* Tl2MoO6 [P21/c]: r²SCAN calculated Eg^dir 1.24 eV
* TaNb2N5 [Cmc21]: r²SCANh calculated Eg^dir 2.03 eV, calculated E_gap with SO coupling 1.89 eV, ρ_calc 7.12 g/cc, E_hull (compound itself excluded from the hull) 2 meV per atom
* SbBr2Cl9 [P-1]: HSE06 calculated Eg^dir 3.03 eV
* Li2(B2H7)(BH4) [Pmn21]: r²SCAN calculated Eg^dir 6.22 eV
* orthorhombic calcium chromium oxide (Ca3CrO4) [Pmmm, no. 47]: HSE06 calculated Eg^dir 2.66 eV
* monoclinic Al3O5H [Cc, no. 9]: HSE06 calculated Eg^dir 7.96 eV
* monoclinic gallium aluminum iodide (GaAlI4) [P2_1/c, no. 14]: HSE06 calculated Eg^dir 3.88 eV, ρ_calc 3.60 g/cc, E_hull (compound itself excluded from the hull) -22 meV per atom
* chalcopyrite AlCuTe2: HSE06 calculated Eg^dir 2.27 eV; vs experiment: band gap 2.06 eV